DFT results

1. holmium tritelluride (HoTe₃) (space group Cmcm): DFT (r2SCAN) ħω_p 5.9 eV, ⟨v_F²⟩^(1/2) 1.47 ×10⁶ m/s, total density of states at EF (spin up + spin down) 0.19 per eV per atom, electron–phonon coupling constant λ 0.61, electron-phonon coupling parameter for transport 0.95, phonon energy at which the cumulative transport electron-phonon coupling reaches half its total 9.8 meV
2. Pd6Sn2As (space group P-62m): PBEsol+SOC plasma energy ħω_p along a 3.8 eV, ħω_p,c 4.2 eV
3. TaGe (space group P213): DFT (r2SCAN) ħω_p 4.4 eV, ⟨v_F²⟩^(1/2) 0.64 ×10⁶ m/s, logarithmic moment ωln of the Eliashberg function 15 meV, λ-weighted rms phonon frequency √⟨ω²⟩ 18 meV, product λ⟨ω²⟩ of electron-phonon coupling strength and mean-square phonon energy 110 meV², phonon energy at which the cumulative electron-phonon coupling λ(ω) reaches half its total 15 meV
4. SrAu₄Cd₂ (space group I4/mmm): DFT (r2SCAN) ħω_p 5.4 eV, ⟨v_F²⟩^(1/2) 0.95 ×10⁶ m/s, total density of states at EF (spin up + spin down) 0.26 per eV per atom, electron–phonon coupling constant λ 0.33, electron-phonon coupling parameter for transport 0.34, phonon energy at which the cumulative transport electron-phonon coupling reaches half its total 6.9 meV
5. TmPt₂Sn (space group P6₃/mmc): DFT (r2SCAN) ħω_p 4.9 eV, ⟨v_F²⟩^(1/2) 0.66 ×10⁶ m/s, logarithmic moment ωln of the Eliashberg function 11 meV, λ-weighted rms phonon frequency √⟨ω²⟩ 13 meV, product λ⟨ω²⟩ of electron-phonon coupling strength and mean-square phonon energy 52 meV², phonon energy at which the cumulative electron-phonon coupling λ(ω) reaches half its total 12 meV
6. Sc₂MgIr₄In (space group P4/mmm): PBEsol+SOC ħω_p 4.5 eV, ⟨v_F²⟩^(1/2) 0.63 ×10⁶ m/s, total density of states at EF (spin up + spin down) 0.32 per eV per atom, electron–phonon coupling constant λ 0.14, electron-phonon coupling parameter for transport 0.14, phonon energy at which the cumulative transport electron-phonon coupling reaches half its total 14 meV
7. dipalladium silicide (Pd₂Si) (space group Pnma): DFT (r2SCAN) ħω_p 4.3 eV, ⟨v_F²⟩^(1/2) 0.73 ×10⁶ m/s, total density of states at EF (spin up + spin down) 0.18 per eV per atom, electron–phonon coupling constant λ 0.32, electron-phonon coupling parameter for transport 0.31, phonon energy at which the cumulative transport electron-phonon coupling reaches half its total 10 meV; vs observed: Pd2Si (P-62m): plasma energy 2.8 eV (Drude fit to optical constants)
8. NdNiC₂ (space group Amm2): DFT (r2SCAN) ħω_p 3.2 eV, ⟨v_F²⟩^(1/2) 0.36 ×10⁶ m/s, total density of states at EF (spin up + spin down) 0.39 per eV per atom, electron–phonon coupling constant λ 0.62, electron-phonon coupling parameter for transport 0.67, phonon energy at which the cumulative transport electron-phonon coupling reaches half its total 33 meV